Simulation summary

MoPt intermetallic [P-6m2, No. 187] | r²SCAN | volume: 15.3 Å³ per atom
vanadium nickel fluoride (VNiF) [R3m, No. 160] | PBEsol | volume: 10.8 Å³ per atom
W2Mo intermetallic [I4/mmm, No. 139] | rSCAN | volume: 15.7 Å³ per atom
α-strontium disilicide | PBE | volume: 23.5 Å³ per atom [measured: volume 23.26 Å³/atom (diffraction)]
AlB5N6 [P-62m] | PET-MAD-S 1.6+D3(BJ) (machine-learned potential) | volume: 9.6 Å³ per atom
molybdenum rhenium sulfide (Mo3ReS8) [P-6m2, No. 187], +1% (0001) biaxial strain | PBE+D3(BJ) | volume: 17.4 Å³ per atom
ordered CdSe0.5Te0.5 [R3m, No. 160], +2% (0001) biaxial strain | r²SCAN+rVV10 | volume: 32.1 Å³ per atom
cubic perovskite STO, pressure: 5 GPa | rSCAN | volume: 11.6 Å³ per atom [measured: SrTiO3 (Pm-3m) at ambient pressure: volume 11.91 Å³/atom (diffraction)]
ditungsten nitride [P-31m, No. 162] | PBEsol | volume: 12.1 Å³ per atom
ordered InSb0.25As0.75 [P3m1, No. 156], -0.8% (0001) biaxial strain | PBE | volume: 31.3 Å³ per atom
ZrMoGeSi3 [Amm2, No. 38] | PET-OMAD-S (machine-learned potential) | volume: 15.0 Å³ per atom
Eu3FeO [Pm-3m] | PET-OMat-S (machine-learned potential) | volume: 25.7 Å³ per atom
iron palladium [R-3m, No. 166], -3% (10-10) biaxial strain | PET-OMat-S (machine-learned potential) | volume: 13.5 Å³ per atom
Ca2TaHfO6 [P4/mmm], at 2.5 GPa | LDA | volume: 12.6 Å³ per atom
ordered Sn0.5Ge0.5Te [C2/m, No. 12], +0.75% (100) biaxial strain | r²SCAN | volume: 30.0 Å³ per atom
CuAu-I ordered In0.5Ga0.5As [P-4m2, No. 115] | PET-OMAD-S+D3(BJ) (machine-learned potential) | volume: 24.6 Å³ per atom
Tl2TaNbS5O [Pmmm, No. 47], pressure: 3 GPa | PBEsol | volume: 20.2 Å³ per atom
CaZn2P2 [P-3m1], -1.5% biaxial strain in the (10-10) plane | MACE-MPA-0+D3(BJ) (machine-learned potential) | volume: 18.2 Å³ per atom [measured: unstrained CaZn2P2 (P-3m1): volume 19.31 Å³/atom (diffraction)]
TiS2 [P-3m1], +1.5% biaxial strain in the (0001) plane | PBE+D3(BJ) | volume: 18.4 Å³ per atom [measured: unstrained TiS2 (P-3m1): volume 19.14 Å³/atom (diffraction)]
SrCaTiMnO6 [Pmmm] | PBEsol | volume: 11.0 Å³ per atom
hafnium zirconium niobium oxide (Hf2ZrNbO8) [Pmm2, No. 25] | SevenNet-0 (machine-learned potential) | volume: 11.3 Å³ per atom
CuAu-ordered In0.5Ga0.5Sb, +1% (001) biaxial strain | PBEsol | volume: 31.8 Å³ per atom
hafnium tantalum niobium nitride (Hf2TaNbN4) [P3m1, No. 156], P3m1 configuration, 20% heteroatomic pairs | r²SCAN | volume: 11.1 Å³ per atom
ordered Sn0.5Si0.5O2 [Cmmm, No. 65], -1.5% (001) biaxial strain | LDA | volume: 9.4 Å³ per atom